How well do first-principles methods describe Lu2O2S (P-3m1)?

### Band gap
| source | value | notes |
|---|---|---|
| r²SCAN | 3.48 eV | calculated |
| HISS+SOC | 4.64 eV | calculated |
| HSE06 | 4.18 eV | calculated |
| PBE | 3.08 eV | calculated |
| HSEsol | 4.13 eV | calculated |
| LAK | 3.82 eV | calculated |
| PBEsol | 2.94 eV | calculated |
| PBE+D3(BJ) | 3.14 eV | calculated |
| WC | 2.90 eV | calculated |
| GW (G0W0 from r²SCAN) | 4.74 eV | calculated |
| HSE06+D3 | 4.24 eV | calculated |
| DD-RSH-CAM with spin-orbit coupling | 4.74 eV | calculated |
| rSCAN | 3.43 eV | calculated |
| LDA | 2.81 eV | calculated |
| expt. | 4.48 eV | optical gap, at an unstated temperature, by diffuse reflectance, on a powder |

### Density
| source | value | notes |
|---|---|---|
| rev-vdW-DF2 | 8.92 g/cm³ | calculated |
| HSE06 | 8.87 g/cm³ | calculated |
| PBE | 8.77 g/cm³ | calculated |
| PBEsol | 9.088 g/cm³ | calculated |
| r²SCAN+rVV10 | 9.04 g/cm³ | calculated |
| r²SCAN+D4 | 9.02 g/cm³ | calculated |
| HSE06+D3 | 9.15 g/cm³ | calculated |
| r²SCAN | 8.95 g/cm³ | calculated |
| expt. | 8.9 g/cm³ | - |

### Lattice constant c
| source | value | notes |
|---|---|---|
| r²SCAN | 6.479 Å | calculated |
| HSE06 | 6.496 Å | calculated |
| PBEsol | 6.436 Å | calculated |
| PBE | 6.482 Å | calculated |
| expt. | 6.489 Å | powder XRD |
| expt. | 6.47 Å | hexagonal |

### Lattice constant a
| source | value | notes |
|---|---|---|
| PBEsol | 3.684 Å | calculated |
| r²SCAN | 3.7 Å | calculated |
| HSE06 | 3.711 Å | calculated |
| PBE | 3.701 Å | calculated |
| expt. | 3.69 Å | hexagonal |
| expt. | 3.708 Å | powder XRD |